First-principles data

crystal	space group	theory	result	measured
SrTiO3	P63/mmc	r²SCAN	in-plane (ab) electron effective mass 0.77 m_0; electron effective mass along c 0.89 m_0	SrTiO3 (Pm-3m): electron mass 1.8 mₑ (roughly, a density-of-states mass, at light doping, below 9 K, from the electronic specific heat, on Nb-doped single crystals); SrTiO3 (phase not stated): electron mass 5 m_e (1.4e+20 carriers per cm³, 0.3 to 4 K, density-of-states, all ellipsoids, n-type, electronic heat capacity)
beta-La₂WO₆	-	r²SCAN	mean La Bader volume 17.9 Å³; mean W Bader volume 8.8 Å³; mean O Bader volume 13.4 Å³	-
intermetallic Ba₃Pt₄Al₄	No. 63	r²SCAN	single-crystal elastic constant C44 -0.1 GPa; single-crystal elastic constant C55 20.6 GPa; single-crystal elastic constant C66 22.0 GPa	-
intermetallic Y₃Rh₈In	No. 160	r²SCAN	density of electronic states at εF 0.87 per eV per atom	-